DFT results

| Compound | Space group | Functional | Theoretical energy band gap [eV] | measured |
|---|---|---|---|---|
| MoTe2 | P21/m | vdW-DF-cx | 0.00 | MoTe2 (P21/m): band gap 0.01 eV (film, 1 layer, Arrhenius fit of resistance near charge neutrality) |
| trigonal Sb6Te13 | P-3m1 | rev-vdW-DF2 | 0.00 | - |
| Be5Te4S | I-4m2 | HSE06 | 2.47 | - |
| orthorhombic Y2TeS2 | Immm | HSE06 | 2.62 | - |